Ga2AlN2As in P3m1, +3.6% uniaxial strain along [11-20]
functional: MACE-MPA-0 (machine-learned potential)
volume: 14.6 Å³ per atom

CuAu-ordered GaAlN2 in P-4m2, +1.5% shear strain between [110] and [001]
functional: DFT-PBEsol
frequency of the lowest Γ-point optical mode (negative values denote imaginary frequencies): 251.4 cm-1
ε∞ (isotropic average): 5.188
measured: Al0.5Ga0.5N (alloy, P63mc): electronic permittivity 4.4 (film, in the basal plane, infrared ellipsometry)

TaAg3 in Pm-3m
functional: rev-vdW-DF2
electronic DOS in a window of about ±0.2 eV centered on the Fermi energy: 1.891 states/eV per atom

TiCu in R-3m
functional: EAM (force field)
remark: doubtful: it relaxed to a cell whose proportions differ from the given one's by over 8%
frequency of the lowest Γ-point optical mode (negative values denote imaginary frequencies): 117.3 cm-1